DFT results

| Formula | Symmetry | Case | Theory | Remark | Result | measured |
|---|---|---|---|---|---|---|
| ZnHgSSe(11-20) | P3m1, #156 | 4.1 Å thick film | DFT (PBEsol) | - | calculated VBM–CBM gap 2.09 eV | - |
| ordered Mg0.4Cd0.6Te | P1, #1 | Sb_Te (site 5 of 5), sublattice concentration 1/15 | LAK | doubtful: the moment doesn't fit the electron count, so bands are partly filled on this k-mesh | net spin magnetisation per cell 0.553 Bohr magnetons; largest local spin magnetic moment μ_spin 0.102 Bohr magnetons | - |
| Cr2FeS4 | I4_1/amd, #141 | Co_Cr, sublattice concentration 1/8 | rev-vdW-DF2 | - | DOS within ~0.4 eV of EF 0.561 states/eV per atom; spin polarization near EF 64.97 %; net spin magnetisation per cell 5.436 Bohr magnetons; largest local spin magnetic moment μ_spin 2.728 Bohr magnetons | - |
| CuPt-ordered GaAlAs2 | R3m | (11-20) surface, 4.0 Å film | DFT (PBE) | - | calculated direct band gap 1.880 eV | - |
| InLiAg6S4 | I222, #23 | - | PBE+D3(BJ) | - | electron effective mass 1.23 m_0 | - |
| MnP-type CoAs(010) | - | 7.0 Å thick film | r2SCAN+rVV10 | doubtful | vacuum work function 5.07 eV | - |
| HfSi5C6 | Pm | N substituting for C (site 2 of 6), 1 in 12 | DFT (PBE) | - | substitution energy E_sub -0.36 eV | - |
| Zn2HfGe | P4/mmm, #123 | v_Ge⁰, 32-atom supercell, elemental reference states | MACE-MPA-0 (machine-learned potential) | - | E_f 1.62 eV | - |
| ordered NiGe0.25Si0.75 | R3, #146 | Ag_Ni (next to 1 Ge, 6 Ni and 6 Si), sublattice concentration 1/16 | DFT (PBE) | - | substitution energy E_sub 2.34 eV | - |
| WP | - | (100) slab, thickness ≈ 8 Å | WC | - | DOS within ~0.2 eV of EF 0.535 states/eV per atom | - |
| NiPdGeSi(110) | Pmm2, #25 | 9.4 Å thick film | DFT (PBE) | - | vacuum work function 4.66 eV | - |
| chalcopyrite SnZnP2(110) | - | 7.9 Å thick film | DFT-LDA | - | E_vac − E_VBM 5.30 eV | SnZnP2 (I-42d): ionisation energy = 5.2 eV |
| monoclinic HfO2 | P21/c | Si substituting for Hf, 1 in 8 | DFT (PBEsol) | - | length of lattice vector a 5.063 Å; unit-cell edge length b 5.044 Å; lattice parameter c 5.304 Å; average distance from the dopant site to its 7 nearest neighbors 2.030 Å; ΔV/V (per-atom volumes) -2.610 % | - |
| RhAgO2(10-10) | P6_3/mmc, #194 | 7.9 Å thick film | PW91 | doubtful: it includes the strain energy of another functional's geometry | surface energy per unit area 1.06 J m-2 | - |
| Si3C(100) | Pmn2_1, #31 | 5.0 Å thick film | MEAM (force field) | - | surface energy per unit area 2.15 J m-2 | - |
| Al4BSbAs4 | Imm2, #44 | - | DFT (PBEsol) | - | average As nearest-neighbor distance 2.273 Å | - |
| Fe5Ni2 | C2/m | (100) surface, 12.2 Å film | r2SCAN meta-GGA | - | net magnetization 2.18 μB per atom | - |
| ScSbTe3 | P2/m | sheet, 2 layers | PBE+D3(BJ) | doubtful | directional harmonic mean hole mass ⟨1/mh*⟩⁻¹ 0.408 m_0 | - |
| Ga3Zr(100) | I4/mmm, #139 | 7.8 Å thick film | r2SCAN meta-GGA | - | DOS within ~0.2 eV of EF 0.602 states/eV per atom | - |
| TiHfSr2O6 | I4/m, #87 | - | r2SCAN meta-GGA | doubtful: the cell and its end members may not have kept one structure | mixing enthalpy with respect to I4/mcm SrHfO3 and I4/mcm SrTiO3 8.334 meV per atom | - |
| Al5W | P6_322, #182 | v_Al⁰ (site 2 of 3), Al-rich limit, 36-atom supercell | DFT (PBEsol) | - | E_f 1.94 eV | - |
| CuCaP(11-20) | P6_3/mmc, #194 | 8.1 Å thick film | PET-MAD-S 1.6 (machine-learned potential) | - | surface energy per unit area 1.26 J m-2 | - |
| Cd2HgSeTe2 | P3m1 | (11-20) surface, 9.0 Å film | HSEsol | - | calculated direct band gap 1.798 eV | - |
| MnP-type PtSi | - | Ga_Si, doped with 25% gallium | DFT (PBE) | - | DOS within ~0.4 eV of EF 0.226 states/eV per atom | - |